| Formula | Symmetry | Theory | Result | observed |
|---|---|---|---|---|
| potassium telluride (K<sub>2</sub>Te) | Fm-3m, #225 | HSE | unit-cell parameter a 8.194 Å | a = 8.152 Å (antifluorite) |
| monoclinic neodymium phosphate | - | PBE+D3 | unit-cell parameter a 6.422 Å; unit-cell edge length b 6.995 Å; c 8.162 Å; interaxial angle β 126.14 ° | b = 6.95 Å (diffraction, on the paper's own axes) |
| dwornikite (NiSO<sub>4</sub>·H<sub>2</sub>O) | - | revTPSS | unit-cell parameter a 6.769 Å; unit-cell edge length b 7.782 Å; c 7.433 Å; interaxial angle β 116.54 ° | a = 6.829, b = 7.605, c = 7.463 Å (monoclinic kieserite type (alpha), single crystal, 293 K, C2/c setting, single-crystal XRD, on the paper's own axes) |
| MoSi2-type Hf2Cu | I4/mmm | HSE | unit-cell parameter a 3.175 Å; c 11.306 Å | a = 3.17, c = 11.133 Å (X-ray powder diffraction) |
| cuprostibite (dicopper antimonide) | - | vdW-DF2 | unit-cell parameter a 4.220 Å; c 6.377 Å | a = 4, c = 6.1 Å (Cu2Sb type) |
| copper(I) thiocyanate (CuSCN) | Pbca, #61 | r²SCAN+D4 | unit-cell parameter a 6.531 Å; unit-cell edge length b 10.952 Å; c 7.085 Å | a = 6.662, b = 10.994, c = 7.224 Å (diffraction, on the paper's own axes) |
| Ruddlesden-Popper strontium orthotitanate | - | HSE06+D3 | unit-cell parameter a 3.841 Å; c 12.425 Å | a = 3.885, c = 12.59 Å (powder diffraction) |
| monoclinic copper(II) fluoride | - | r²SCAN0 | unit-cell parameter a 3.290 Å; unit-cell edge length b 4.523 Å; c 5.314 Å; interaxial angle β 121.29 ° | a = 3.302, b = 4.56, c = 5.352 Å (295 K, powder X-ray diffraction, on the paper's own axes) |
| Ti<sub>2</sub>Sm<sub>2</sub>O<sub>5</sub>S<sub>2</sub> | I4/mmm, #139 | BEEF-vdW | unit-cell parameter a 3.839 Å; c 23.416 Å | a = 3.819, c = 22.964 Å (diffraction) |
| cesium silver indium chloride double perovskite | - | GGA-PBEsol | unit-cell parameter a 10.384 Å | a = 10.481 Å (cubic double perovskite (elpasolite), powder XRD) |
| beta-gallium(II) sulfide | P6<sub>3</sub>/mmc, #194 | r²SCAN | unit-cell parameter a 3.595 Å; c 16.193 Å | a = 3.59 Å |
| CuAl2O4 | Fd-3m | r²SCANh | unit-cell parameter a 8.060 Å | a = 8.079 Å (X-ray diffraction) |